Calculated properties

| formula | space group | system | method | remark | maximum zone-center phonon frequency (no LO-TO splitting) [cm⁻¹] | experimental value |
|---|---|---|---|---|---|---|
| antifluorite dimagnesium stannide | - | at 1 GPa | GGA-PBEsol | without LO-TO splitting | 224 | Mg2Sn (antifluorite, Fm-3m) at ambient pressure: highest zone-centre phonon 221 cm⁻¹ (ceramic, 300 K, Raman spectroscopy) |
| Pb₂ScBiO₆ | P4/mmm | - | MACE-MPA-0 (machine-learned potential) | without LO-TO splitting | 625 | - |
| ZrZn₃ | Pm-3m | - | WC | without LO-TO splitting | 222 | - |
| SnTiS₄ | P-3m1 | - | PET-OMAD-S+D3(BJ) (machine-learned potential) | without LO-TO splitting | 375 | - |